DFT results

When HfSiO4 (I41/amd) is measured, the highest zone-centre phonon is 1022 cm⁻¹ (powder, Raman spectroscopy). Calculations on reidite-type HfSiO4 with r2SCAN meta-GGA (remark: without LO-TO splitting) yield a maximum zone-center phonon frequency (no LO-TO splitting) of 900 cm⁻¹.
With r2SCAN meta-GGA, we obtain for BiCuS in P1 (remark: without LO-TO splitting) a maximum zone-center phonon frequency (no LO-TO splitting) of 315 cm⁻¹.
With r2SCAN meta-GGA, we obtain for tetragonal praseodymium platinum boride PrPt3B in No. 99 (remark: without LO-TO splitting) a maximum zone-center phonon frequency (no LO-TO splitting) of 562 cm⁻¹.
With r²SCAN+U, we obtain for monoclinic calcium bismuth chromium oxide Ca2BiCrO6 in No. 11 (remark: without LO-TO splitting) a maximum zone-center phonon frequency (no LO-TO splitting) of 662 cm⁻¹.